Simulation summary

NaPtAs in I4₁md, #109 was studied in r2SCAN, where its magnetic moment equals 0.00 μB per atom.

In experiments on TlBiP2S6 (P21), the band gap is 1.81 eV (optical). TlBiP₂S₆ in P2₁, #4 was studied in HSE06+D3, where its calculated band gap equals 2.68 eV.

Within r²SCAN+U, Ba₁₆Mn₁₆O₄₁ in C2/m, #12 is found to have a formation energy of -2.52 eV per atom.

Within HSE06 with charge correction, and PBE+U band edges corrected to HSE06, C in Al12Ga24N36 is found to have a level above the valence edge of 1.215 eV and a luminescence energy of 2.31 eV.

Within r²SCAN+U, Sr₂MnFeO₆ in R-3m, #166 is found to have a magnetic moment of 0.00 μB per atom.

LiRhBi in F-43m, #216 was studied in r²SCAN+rVV10, where its magnetic moment equals 0.00 μB per atom.

Within r²SCAN+rVV10, the (0001) surface of TlAs4O6I in P6/mmm is found to have a semilocal ionisation energy of 6.20 eV and a semilocal electron affinity of 3.16 eV.

Within HSE06+D3, Li2PdCl6 in Pnnm is found to have a magnetic moment of 0.00 μB per atom.

Zr₂CSb₂ in P-3m1, #164 was studied in r2SCAN, where its volume equals 22.1 Å³ per atom.

Cu₄AuSc₅O₁₀ in R-3m, #166 was studied in DD-RSH-CAM, where its calculated band gap by DD-RSH-CAM equals 3.99 eV.

Interstitial H in Ca₄Bi₂Se in I-42d, #122 was studied in r²SCAN+rVV10, against HSE06's band edges, where its defect's donor level, below the conduction-band bottom equals 1.39 eV.

The (211) face of AuBe in Pm-3m, #221 was studied in r2SCAN, where its work function equals 4.73 eV.